Computed values

1. FeCo3Pd2 (11-20) (space group #156), 7.8 Å thick film: vdW-DF2 N(E) within ~0.2 eV of EF 0.969 states/eV per atom, spin polarization near EF -66.58 %, largest single-site spin moment (m_max) 2.882 Bohr magnetons
2. Ni2AgCuIn8 (1 1 0) (space group #89), 4.6 Å thick film: HSE06 electron work function 4.1 eV
3. pyrite-type CdSe2 (space group #205): PBEsol (remark: doubtful) ε∞ (isotropic average) 12.15, polarization-averaged long-wavelength refractive index 3.485
4. AuTlSb (space group #33), Ag_Tl defect (site 2 of 2), 1 of 8 replaced: HSE06 substitution energy 0.6 eV
5. TlSe-type InGaTe2 (space group I4/mcm), Ni substituting for Ga, 1 in 8: PBEsol+SOC (remark: doubtful: the moment doesn't fit the electron count, so bands are partly filled on this k-mesh) total spin moment per cell 1.848 Bohr magnetons, largest single-site spin moment (m_max) 0.859 Bohr magnetons, maximum on-site orbital magnetic moment (absolute value) 0.098 Bohr magnetons
6. Hf4GaSnN2 (11-20) (space group #187), 8.0 Å thick film: PBEsol surface formation energy 1.9 J m-2
7. Ru2CoNi (space group #47): PBEsol volume per atom 12 Å³/atom
8. BaIr2Ga9 (space group #191), Pt_Ir defect, 1 of 4 replaced: HSE06 N(E) within ~0.4 eV of EF 0.123 states/eV per atom
9. TbScGe, (001) slab, around 8 Å in thickness: PBEsol (remark: doubtful) N(E) within ~0.2 eV of EF 3.156 states/eV per atom
10. Hf6InGaN (space group #216): SCAN N(E) within ~0.4 eV of EF 0.722 states/eV per atom, energy of mixing ΔE_mix (reference states: Hf6In2N and Hf6Ga2N, both in space group Fm-3m) 8.342 meV atom⁻¹
11. orthorhombic FeS2: r2SCAN unit-cell edge length a 4.428 Å, cell parameter along the b axis 5.401 Å, length of lattice vector c 3.380 Å; vs experiment: a = 4.447, b = 5.429, c = 3.385 Å (marcasite, single crystal, 160 K, Pnnm setting, single-crystal X-ray diffraction, on the paper's own axes)
12. TiCo2NiSi2 (space group #31), neutral Ni_Ti defect, simulation box of 24 atoms: r2SCAN (remark: doubtful: the result may have an error that comes from the set-up or the analysis) avg. 1NN radial relaxation around the defect (+ outward, − inward) -0.023 Å
13. PdAu3 (space group P63/mmc), Co substituting for Pd, 1 in 6: MS-B86bl (remark: doubtful: it includes the strain energy of another functional's geometry) substitution energy 0.4 eV
14. TaPt (1 1 0) (space group #129), 7.1 Å thick film: SCAN+rVV10 (remark: doubtful: it includes the strain energy of another functional's geometry) surface formation energy 2.4 J m-2
15. PbCdSTe (space group #160): r2SCAN me* 0.20 m₀
16. Ca6Sn2O (1 1 1) (space group #225), 11.2 Å thick film: PBEsol electron work function 3.4 eV